DFT results

Within DFT (r2SCAN), monoclinic CaSnO3 (calcium tin oxide) (C2/m) is found to have a shear elastic modulus of 47 GPa and an E-modulus of 119 GPa. Experimentally, CaSnO3 (Pnma) has a shear modulus of 88 GPa (powder, ultrasonic interferometry). tetragonal LaNi2GeAs (P4/nmm) was studied in DFT (r2SCAN), where its shear elastic modulus equals 62 GPa and its E-modulus equals 160 GPa. Within r2SCAN+rVV10, tetragonal YZrSb (yttrium zirconium antimonide) (I4/mmm) is found to have a shear elastic modulus of 46 GPa and an E-modulus of 116 GPa. orthorhombic Sc2AlTe (scandium aluminum telluride) (Cmcm) was studied in DFT (r2SCAN), where its shear elastic modulus equals 40 GPa and its E-modulus equals 99 GPa. Within DFT (r2SCAN), orthorhombic Ca-Cu compound Ca3Cu4 (Immm) is found to have a shear elastic modulus of 21 GPa and an E-modulus of 54 GPa. orthorhombic Sc7Ga2Te2 (scandium gallium telluride) (Imm2) was studied in DFT (r2SCAN), where its shear elastic modulus equals 42 GPa and its E-modulus equals 106 GPa. Within r2SCAN+rVV10, monoclinic Ca-Pd-Al compound Ca2Pd2Al (C2/c) is found to have a shear elastic modulus of 31 GPa and an E-modulus of 82 GPa. Within DFT (r2SCAN), rhombohedral Y4As3 (yttrium arsenide) (R-3m) is found to have a shear elastic modulus of 35 GPa and an E-modulus of 88 GPa. Within r2SCAN+rVV10, orthorhombic Nd2AgSe (neodymium silver selenide) (Cmcm) is found to have a shear elastic modulus of 27 GPa and an E-modulus of 72 GPa. monoclinic Tl2PbZrSe4 (thallium lead zirconium selenide) (C2/c) was studied in r2SCAN+rVV10, where its shear elastic modulus equals 24 GPa and its E-modulus equals 60 GPa. NaAlI4 (Pnma) was studied in r2SCAN+rVV10, where its shear elastic modulus equals 5 GPa and its E-modulus equals 14 GPa. Within r2SCAN+U, monoclinic Sr2GdMoO6 (strontium gadolinium molybdenum oxide) (P21/c) is found to have a shear elastic modulus of 66 GPa and an E-modulus of 171 GPa. Within r2SCAN+U, monoclinic Ti2VO4 (titanium vanadium oxide) (C2/m) is found to have a shear elastic modulus of 89 GPa and an E-modulus of 223 GPa. Within r2SCAN+U, tetragonal Rb2V3O8 (rubidium vanadium oxide) (P4bm) is found to have a shear elastic modulus of 21 GPa and an E-modulus of 55 GPa. Within r2SCAN+rVV10, orthorhombic Pr2GaAl2Ge (praseodymium gallium aluminum germanide) (Pmm2) is found to have a shear elastic modulus of 59 GPa and an E-modulus of 141 GPa. Within DFT (r2SCAN), rhombohedral BaMgO2 (barium magnesium oxide) (R-3m) is found to have a shear elastic modulus of 29 GPa and an E-modulus of 79 GPa.